Calculated properties

When O8 Si2 Sn1 Ti1 (C2, No. 5) is calculated with PBE0 (remark: doubtful: the cells may differ in a second way, such as a distortion that only some of them made, so their differences needn't come from the stated change), the calculated band gap is 6.20 eV.
When ScInCd2Al2O8 (Pm) (at 6 GPa) is calculated with PBE, the calculated band gap is 1.68 eV.
Experiment gives unstrained SnSe (orthorhombic GeS type, Pnma) a band gap of 0.9 eV. When α-SnSe (Pnma, No. 62) (sheared by +2.25% between the [001] and [100] axes) is calculated with HSE06, the calculated band gap is 0.96 eV.
When Ga1 In4 N6 Sc1 (C2/m, No. 12) is calculated with PBEsol, the calculated band gap is 0.47 eV.
Experiment gives unstrained La3 Tl1 (L1_2, AuCu3 type, Pm-3m) a band gap of 0 eV (a metal, no gap). We ran PBEsol on La3 Tl1 (Pm-3m, No. 221) ((001) in-plane biaxial strain of -1.2%) and found that its calculated band gap is 0.00 eV.
When a nanosheet of Te2 Zr1 (under an in-plane biaxial strain of -1.5%) is calculated with PBE, the calculated band gap is 0.00 eV.
When Mg0.25Zn0.75O (alloy, wurtzite, P63mc) is measured, the band gap is 3.8 eV (film, 300 K, optical absorption). When ordered Mg<sub>0.25</sub>Zn<sub>0.75</sub>O (P3m1, No. 156) ((0001) in-plane biaxial strain of +0.5%) is calculated with PBE, the calculated band gap is 1.14 eV.
We ran optB88-vdW on ordered Sn<sub>0.125</sub>Si<sub>0.875</sub> (Pm, No. 6) (remark: doubtful: so small a gap may close between the k-points) and found that its calculated band gap is 0.05 eV.
Experiment gives unstrained CsPbBrCl2 (alloy, Pnma) a band gap of 2.88 eV. We ran GW (G0W0 from PBE) on CsPbBrCl2 (P4/mmm) (+2.25% uniaxial strain along [001], other dimensions held) and found that its calculated band gap is 2.74 eV.
When As3 Ga5 In1 Sb3 (Cm, No. 8) (sheared by +6.75% between the [100] and [010] axes) is calculated with HSE03 (remark: doubtful: the step to a band edge, which was taken from another method's bands, may not hold here), the calculated band gap is 0.00 eV.
We ran HSEsol on tetragonal PbTiO3 (P4mm) and found that its calculated band gap is 2.95 eV.
We ran SCAN on ordered Hf<sub>0.75</sub>Ti<sub>0.25</sub>O<sub>2</sub> (P-4m2, No. 115) and found that its calculated band gap is 2.81 eV.
When SiRu (P213) is measured, the band gap is 0.31 eV (activated resistivity). We ran LDA on CsCl-type SiRu and found that its calculated band gap is 0.00 eV.
As measured, Mg3As2 (cubic, Ia-3) has a band gap of 2.6 eV. When β-Mg3As2 (P-3m1) is calculated with mBJ, the calculated band gap is 1.56 eV.
In experiments on BP (F-43m), the band gap is 2.0 eV (298 K). We ran HSEsol on zinc-blende BP (F-43m) and found that its calculated band gap is 1.91 eV.
We ran HSE06 on ordered Ge<sub>0.5</sub>Si<sub>0.5</sub>O<sub>2</sub> (P-6m2, No. 187) (in the unit cell of HfSiO<sub>4</sub>) and found that its calculated band gap is 3.24 eV.
We ran RPBE on C11b Cr<sub>2</sub>Al (under uniaxial strain of +2% in the [110] direction) and found that its calculated band gap is 0.00 eV.
When Be1 Se1 Te1 Zn1 (P3m1, No. 156) ((0001) in-plane biaxial strain of -0.75%) is calculated with optB88-vdW, the calculated band gap is 1.52 eV.
When C3 Cr1 Si3 Ta5 (Cm, No. 8) is calculated with PW91, the calculated band gap is 0.00 eV.
We ran LDA on ordered Hf<sub>0.5</sub>Zr<sub>0.5</sub>S<sub>2</sub> (P-3m1, No. 164) (under uniaxial strain of -2.4% in the [1-100] direction) and found that its calculated band gap is 0.51 eV.
We ran HSE06@PBE on C1 Na2 O3 (C2/m, No. 12) and found that its calculated band gap is 5.67 eV.
We ran PBEsol on P1 Tl1 (Pm-3m, No. 221) and found that its calculated band gap is 0.00 eV.
We ran HSE06@PBE on Li2 Nb1 O6 Ta1 (C2, No. 5) (+3.6% [010] uniaxial strain, lateral dimensions fixed) and found that its calculated band gap is 5.70 eV.
We ran LDA on Ge2 Sb1 Te5 V1 (P3m1, No. 156) and found that its calculated band gap is 0.00 eV.